Simulation summary

Calculations on Np<sub>3</sub>CrRb<sub>4</sub>S<sub>8</sub> [#166] with r2SCAN+rVV10 yield a formation enthalpy of -1.7 eV per atom.

As measured, SiC (P63mc) has a refractive index of 2.7 (6H), an electronic permittivity of 6.7 (6H, 300 K) and a size of the birefringence of 0.043 (6-layer polytype, at 589 nm, Thibault's sodium-light value). Calculations on moissanite-6H (silicon carbide) with r2SCAN shifted to the HSE06 gap yield a refractive index in the long-wavelength limit of 2.50, an ε<sub>inf</sub> of 6.25, an optical constant n at 589 nm of 2.57, a long-wavelength Δn of 0.034, a birefringence Δn at 589 nm of 0.041 and an Abbe number V<sub>d</sub> of 31.

Calculations on Na<sub>3</sub>PaF<sub>8</sub> (sodium octafluoroprotactinate(V)) [#139] with HSE06 yield a computed VBM–CBM gap of 6.6 eV.

With r2SCAN, we obtain for Y5Ni2Ga [I4/mcm] a mean atomic volume of 24 A^3/atom.

With r2SCAN, we obtain for W<sub>5</sub>Sr<sub>3</sub>N<sub>12</sub> [#230] a ΔE(VB1–VB2) of 0.00 eV.

With r2SCAN+rVV10, we obtain for (C<sub>6</sub>H<sub>12</sub>N<sub>10</sub>)Cl<sub>2</sub> [#2] an average net Bader charge per C atom of 0.94 e, an average net Bader charge per H atom of 0.42 e, an average net Bader charge per N atom of -0.92 e and an average net Bader charge per Cl atom of -0.76 e.

Calculations on Mg2CoRuP2 [Ibam] with r2SCAN yield an average net Bader charge per Mg atom of 1.62 e, an average net Bader charge per Co atom of -0.11 e, an average net Bader charge per Ru atom of -0.54 e and an average net Bader charge per P atom of -1.29 e.

Calculations on Ti<sub>2</sub>Ca<sub>2</sub>O<sub>5</sub>Br<sub>2</sub> [#139] with HSE06 yield a computed smallest direct gap of 3.75 eV and a computed E<sub>g</sub>^SOC of 3.70 eV.

With r2SCAN, we obtain for GaNiSc<sub>2</sub> [#123] a K<sub>0</sub> of 99 GPa.

With r2SCAN, we obtain for BaNi3Ag2 [P6/mmm] a Re(ε) at 633 nm of -2.4 and an optical dielectric constant (imaginary part, 633 nm) of 18.

Calculations on Zn<sub>5</sub>Ag<sub>2</sub>Ir [#139] with r2SCAN yield a principal component of the electric field gradient at the silver site of 4.30 ×10²¹ V/m² and a silver electric field gradient (EFG) asymmetry parameter of 0.00.

With r2SCAN+U, we obtain for ScNiF<sub>6</sub> [#148] an electron band mass of 22.00 mₑ.

With r2SCAN, we obtain for YCoAl4 [Pmma] a C11 of 172 GPa, a C12 of 72.4 GPa, a C13 of 52.6 GPa, a C22 of 206 GPa, a C23 of 56.2 GPa and a C33 of 199 GPa.

With r2SCAN, we obtain for Ru<sub>3</sub>FeLa<sub>2</sub> [#166] a La 5d partial density of states at the Fermi level per eV per La atom of 0.35, a La 4f partial density of states at the Fermi level per eV per La atom of 0.073, a Fe 3d partial density of states at the Fermi level per eV per Fe atom of 0.71 and a Ru 4d partial density of states at the Fermi level per eV per Ru atom of 1.16.

Calculations on InCu<sub>5</sub>Pt<sub>6</sub> [#10] with r2SCAN yield a Pt 5d partial density of states at the Fermi level per eV per Pt atom of 0.40, a Cu 3d partial density of states at the Fermi level per eV per Cu atom of 0.24, an In 5s partial density of states at the Fermi level per eV per In atom of 0.089 and an In 5p partial density of states at the Fermi level per eV per In atom of 0.20.

With r2SCAN+rVV10, we obtain for SbXeF7 [P21/c] a m<sub>h</sub>* along b of 17 mₑ and a hole mass 14° off the a-axis of 22 mₑ.

With r2SCAN, we obtain for Pu<sub>3</sub>NdNa<sub>4</sub>S<sub>8</sub> [#166] an electron DOS effective mass of 15 mₑ, an electron effective density of states (Nc) at room temperature of 1.5e+21 cm⁻³, a gap to the next-higher conduction band in the same spin channel of 0.00 eV, an opposite-spin CB edge relative to the overall CB minimum of 0.78 eV, a m<sub>h</sub> of 45 mₑ and a hole density-of-states effective mass of 16 mₑ.

With r2SCAN, we obtain for CoCrTa [#38] a d ln M/d ln V of 4.59 and a bulk modulus of 206 GPa.

Calculations on Ga<sub>5</sub>Pt<sub>3</sub>Ba [#63] with r2SCAN yield a formation enthalpy of -0.7 eV per atom.

Calculations on C<sub>12</sub>H<sub>12</sub>FeO<sub>6</sub> [#14] with r2SCAN+rVV10 yield a C46 of -8.0 GPa.

With r2SCAN, we obtain for K<sub>2</sub>InCl<sub>5</sub>·H<sub>2</sub>O [#62] a principal component of the electric field gradient at the hydrogen site of 3.57 ×10²¹ V/m², a hydrogen electric field gradient (EFG) asymmetry parameter of 0.14, a modulus of the hydrogen nuclear quadrupole coupling e²Qq/h of 0.247 MHz and a highest zero-field quadrupole resonance frequency of the H nuclei of 0.194 MHz.

With r2SCAN+U, we obtain for NpRb<sub>2</sub>Si<sub>3</sub>O<sub>9</sub> [#176] a closest Si–O contact distance of 1.60 Å, a closest Np–O contact distance of 2.24 Å and a closest Rb–O contact distance of 2.96 Å.

Calculations on 4H-aluminum nitride with r2SCAN yield a mean atoms-in-molecules (AIM) basin volume for Al of 3.8 Å^3 and a mean atoms-in-molecules (AIM) basin volume for N of 17.1 Å^3.

Calculations on Zn<sub>3</sub>IrBa [#74] with r2SCAN yield a formation enthalpy of -0.4 eV per atom.